{"compound": "Hf3PbN", "space_group": "Cmcm, #63", "method": "r²SCAN", "formation energy from the elements [eV per atom]": -0.86}
{"compound": "CaZnO2", "space_group": "Pnma", "method": "r²SCAN", "formation energy from the elements [eV per atom]": -2.39}
{"compound": "YCu18Sc17O36", "space_group": "P-3m1, #164", "method": "r²SCANh", "formation energy from the elements [eV per atom]": -2.63}
{"compound": "Ba6WMo3O18", "space_group": "R3, #146", "method": "HSE", "formation energy from the elements [eV per atom]": -2.60}
{"compound": "Li12Fe4TaO3(HPO4)3(PO4)4(OH)", "space_group": "P1, #1", "method": "r²SCAN+U", "formation energy from the elements [eV per atom]": -2.33}
{"compound": "Y15NiGe16O56", "space_group": "Cm, #8", "method": "r²SCAN", "formation energy from the elements [eV per atom]": -2.75}
{"compound": "Sr3GaAlP4", "space_group": "C2, #5", "method": "r²SCAN+rVV10", "formation energy from the elements [eV per atom]": -1.12}
{"compound": "Ra3CaO4", "space_group": "C2/m, #12", "method": "r²SCAN", "formation energy from the elements [eV per atom]": -2.60}
{"compound": "Zr2InC MAX phase", "space_group": "P6_3/mmc, #194", "system": "spin-paired calculation", "method": "r²SCAN", "formation energy from the elements [eV per atom]": -0.83}
{"compound": "Mn6Rh5Ga", "space_group": "Cmmm, #65", "method": "r²SCAN", "formation energy from the elements [eV per atom]": -0.49}
{"compound": "Sc3Co2Ga9", "space_group": "Immm, #71", "method": "r²SCAN", "formation energy from the elements [eV per atom]": -0.48}
{"compound": "CeRhCd", "space_group": "Cmcm, #63", "method": "r²SCAN", "formation energy from the elements [eV per atom]": -0.64}
{"compound": "ZrCuSiAs-type LaZnAsO", "space_group": "P4/nmm, #129", "method": "r²SCAN", "formation energy from the elements [eV per atom]": -2.09}
{"compound": "CaMg15Ge8Si8N32", "space_group": "P1, #1", "method": "r²SCANh", "formation energy from the elements [eV per atom]": -1.00}
{"compound": "WRh4Zn3", "space_group": "P4/mmm, #123", "method": "r²SCAN", "formation energy from the elements [eV per atom]": -0.41}
{"compound": "Cu2HgIn2S5", "space_group": "Cm, #8", "method": "r²SCAN+rVV10", "formation energy from the elements [eV per atom]": -0.54}
{"compound": "CaMg4Pd2", "space_group": "P4_2/mnm, #136", "method": "r²SCAN", "formation energy from the elements [eV per atom]": -0.47}
{"compound": "rock-salt LaAs", "space_group": "Fm-3m, #225", "method": "r²SCAN", "formation energy from the elements [eV per atom]": -1.84, "experiment": "formation enthalpy = -73 kcal/mol (NaCl structure)"}
{"compound": "Tb2TeS2", "space_group": "Immm, #71", "method": "r²SCAN+rVV10", "formation energy from the elements [eV per atom]": -2.17}
{"compound": "ZrNiP2", "space_group": "P4/nmm, #129", "method": "r²SCAN", "formation energy from the elements [eV per atom]": -1.03}
{"compound": "Ti11O18", "space_group": "P1, #1", "method": "r²SCAN", "formation energy from the elements [eV per atom]": -3.20}
{"compound": "Hf2Ag", "space_group": "I4/mmm, #139", "method": "r²SCAN", "formation energy from the elements [eV per atom]": -0.10}
{"compound": "Sc2PdGe", "space_group": "P2_1/m, #11", "method": "r²SCAN", "formation energy from the elements [eV per atom]": -0.92}
{"compound": "Nb3B4", "space_group": "Immm, #71", "method": "r²SCAN", "formation energy from the elements [eV per atom]": -0.84}
{"compound": "Tm2AlSi2", "space_group": "Immm", "method": "r²SCAN", "formation energy from the elements [eV per atom]": -0.77}
{"compound": "Bi4O4S3", "space_group": "Amm2, #38", "method": "r²SCAN", "formation energy from the elements [eV per atom]": -0.92}
{"compound": "LiBiS2", "space_group": "R-3m, #166", "method": "r²SCAN+rVV10", "formation energy from the elements [eV per atom]": -0.87}
{"compound": "Y2CoNi5", "space_group": "R3m, #160", "method": "r²SCAN", "formation energy from the elements [eV per atom]": -0.28}
{"compound": "Gd3Co4Ge4", "space_group": "I-43m, #217", "method": "r²SCAN", "formation energy from the elements [eV per atom]": -0.54}
{"compound": "CaIr", "space_group": "R-3m, #166", "method": "r²SCAN+rVV10", "formation energy from the elements [eV per atom]": -0.27}
{"compound": "alpha-Si3N4", "space_group": "P31c", "method": "r²SCAN", "formation energy from the elements [eV per atom]": -1.28, "experiment": "formation enthalpy = -828.7 kJ/mol (powder, 298.15 K, fluorine combustion calorimetry)"}
{"compound": "MnGeO4", "space_group": "I4_1md, #109", "method": "r²SCAN+U", "formation energy from the elements [eV per atom]": -1.88}